1. RuPt4NiSi4 in Amm2, on the lattice of RuPt4NiGe4: HSE12s computed band-gap energy 0.00 eV
2. rock-salt YSe in Fm-3m, at 3 GPa: SevenNet-0 (machine-learned potential) volume per atom 23.4 Å^3/atom; vs lab value: YSe (Fm-3m) at ambient pressure: volume = 23.19 Å³/atom (diffraction)
3. C8H6S2 in No. 14, -1.5% uniaxial strain parallel to [001]: r²SCAN+D3(BJ) strain-induced change in total energy 0.023 meV atom⁻¹, tension-positive uniaxial stress -0.031 GPa
4. Sr2MnReO6 in No. 225: r²SCAN (remark: doubtful) average DOS within approximately ±0.2 eV of the Fermi level 0.459 states/eV per atom, degree of spin polarisation around EF -28.99 %, highest spin magnetic moment among all atomic sites 3.858 Bohr magnetons
5. NaLi3PtO4 in No. 1: MS-PBEl (remark: doubtful: it includes the strain energy of another functional's geometry) energy relative to the Cm ordering with 58% unlike pairs 76.08 meV atom⁻¹
6. HfTi2W2N5 in R3m: SCAN+rVV10 average DOS within approximately ±0.2 eV of the Fermi level 0.462 states/eV per atom
7. ordered MgW0.5Mo0.5 in No. 99: r²SCAN E_f 0.28 eV atom⁻¹
8. BaAgZn2 in No. 166: PET-OMat-S (machine-learned potential) E_f -0.21 eV atom⁻¹
9. FeRh2Ga3 in No. 123: r²SCAN average DOS within approximately ±0.2 eV of the Fermi level 0.295 states/eV per atom, modulus of rigidity (Hill average) 99.68 GPa, isotropic Young's modulus in the Voigt–Reuss–Hill (VRH) scheme 258.5 GPa, second-order elastic constant C11 332.3 GPa, second-order elastic constant C12 150.0 GPa, second-order elastic constant C13 150.7 GPa
10. YAg2In2 in I4/mmm: LDA average DOS within approximately ±0.2 eV of the Fermi level 0.464 states/eV per atom
11. Ru3Mo3Ni2 in P4mm: PBEsol computed band-gap energy 0.00 eV
12. ZrS2O8 in No. 12: DD-PBE0 computed minimum direct band gap 6.695 eV, median energy of optical transitions 14.37 eV